Computed values

r2SCAN predicts that columbite-type MgNb2O6 (spin polarisation off) has a formation energy from the elements of -2.96 eV/atom. Measurements on MgNb2O6 (Pbcn) find a formation enthalpy of -2576 kJ/mol (powder, DSC heat of reaction of MgO with Nb2O5).